1. orthorhombic Y16Si31P in Fmm2: r2SCAN meta-GGA formation enthalpy -0.56 eV/atom
2. rhombohedral BaSnO3 in R-3: HSE06 hybrid DFT formation enthalpy -2.17 eV/atom
3. gamma-Si3N4 in Fd-3m: HSE06 hybrid DFT formation enthalpy -1.05 eV/atom; vs observed: formation enthalpy = -776 kJ/mol, or -1.149 eV/atom (powder, oxide melt drop solution calorimetry)
4. NbW4 in R-3m, (11-20) surface: r2SCAN meta-GGA (remark: on (11−20), with the saddle 1.56 eV below the gas) r2SCAN CO2(g) dissociative chemisorption barrier 0.00 eV